When Li at the Si position in copper(II) metasilicate (CuSiO<sub>3</sub>) in Pmma (25% Li doping) is calculated with PBE0 (remark: not the ground state), the theoretical widest band gap in the vicinity of the Fermi level is 1.875 eV, the total spin moment per cell is 3 μB and the largest on-site spin moment is 0.575 μB. Experiment gives undoped CuSiO3 (dehydrated dioptase, R-3) a band gap of 3.52 eV (powder, 300 K, UV-VIS reflectance).
We ran HSE06 on neutral antisite Fe on the Ti sublattice in Ti<sub>2</sub>FeRh<sub>5</sub>B<sub>2</sub> in P4/mbm (40-atom supercell, referenced to the pure elements) (remark: doubtful: it includes the strain energy of another functional's geometry) and found that its defect formation energy is 1.10 eV.
We ran r2SCAN on neutral antisite As on the Al sublattice in ordered In<sub>0.75</sub>Al<sub>0.25</sub>As<sub>0.75</sub>Sb<sub>0.25</sub> in Pm (32-atom supercell, referenced to the pure elements) and found that its defect formation energy is 2.03 eV.
When a neutral Se vacancy in BaIn<sub>2</sub>S<sub>2</sub>Se<sub>2</sub> in Cccm (28-atom supercell) is calculated with HSEsol, the theoretical widest band gap in the vicinity of the Fermi level is 1.624 eV and the theoretical ε(lowest unoccupied) − ε(highest occupied) is 1.624 eV.
When a neutral P vacancy (site 4 of 4) in ordered Ga<sub>0.25</sub>Al<sub>1.75</sub>NP in Cm (48-atom supercell) is calculated with TM, the total spin moment per cell is 1.065 μB and the largest on-site spin moment is 0.115 μB.
We ran PBEsol on a neutral Cu vacancy in Co<sub>2</sub>CuAl<sub>2</sub> in R-3m (35-atom supercell, referenced to the pure elements) and found that its defect formation energy is 1.69 eV.
We ran BLYP on the (10-10) Ca<sub>2</sub>H<sub>3</sub>Br surface in P-3m1 (10.0-Å-thick slab) and found that its electron affinity (EA) is 0.74 eV.
We ran r2SCAN on YScTa<sub>2</sub>Ir<sub>4</sub>SbP<sub>3</sub> in Pm and found that its mixing energy relative to YScTa<sub>2</sub>Ir<sub>4</sub>Sb<sub>4</sub> and YScTa<sub>2</sub>Ir<sub>4</sub>P<sub>4</sub> in the Pm structure is 23.56 meV atom⁻¹.
We ran PBEsol on AlGaSiO<sub>5</sub> in Cmc2<sub>1</sub> and found that its transverse elastic wave velocity in the polycrystal is 4.648 km/s and its elastic Debye temperature θ<sub>D</sub> is 725.9 K.
When the (010) La<sub>2</sub>YRhPd<sub>2</sub>Sn<sub>3</sub> surface in Amm2 (13.1-Å-thick slab) is calculated with HISS, the work function is 2.64 eV.
When the (100) YbAu<sub>3</sub> surface in Pmmn (7.4-Å-thick slab) is calculated with BEEF-vdW, the work function is 4.27 eV.
When S at the C position in Hf<sub>3</sub>CP in Cmcm (site fraction 1/6) is calculated with r2SCAN, the mean density of states in a window of roughly ±0.4 eV centred on E<sub>F</sub> is 0.319 states/eV per atom.
When Cs<sub>2</sub>KCr<sub>3</sub>Te<sub>6</sub> in C2/m is calculated with MACE-MPA-0 (machine-learned potential), the E<sub>form</sub> is -0.54 eV per atom.
When Zr<sub>8</sub>Ga<sub>2</sub>BC in P422 is calculated with OFR2, the theoretical band gap is 0.00 eV.
We ran PBEsol on B at the C position (next to 4 Si) in Ta<sub>2</sub>TiSi<sub>2</sub>C<sub>5</sub> in P3m1 (site fraction 1/15) and found that its mean density of states in a window of roughly ±0.4 eV centred on E<sub>F</sub> is 0.286 states/eV per atom.
We ran LDA on a neutral native N interstitial in Mn<sub>6</sub>CN<sub>2</sub> in P-31m (27-atom supercell, referenced to the pure elements) (remark: doubtful: it includes the strain energy of another functional's geometry) and found that its defect formation energy is -0.95 eV.